DFT results

Formula	Symmetry	Case	Theory	Result	experiment
distrontium iridium tetroxide (Sr2IrO4)	P4/mmm	-3% isotropic strain within the (100) plane	MACE-MPA-0 (machine-learned potential)	volume 16.0 Å³/atom	unstrained Sr2IrO4 (I41/acd): volume = 13.89 Å³/atom (diffraction)
Ag3HgSe2	R32	-	PBEsol	volume 21.7 Å³/atom	-
bromoform (CHBr3)	P63	at 4 GPa	HSE06+BSE	binding energy of the lowest direct exciton 1.115 eV; energy of the lowest bright exciton 4.059 eV; refractive index at 589 nm with excitons 2.191	-
Ba2AuCuAs2	P-6m2	under 6 GPa pressure	PBEsol	volume 23.7 Å³/atom	-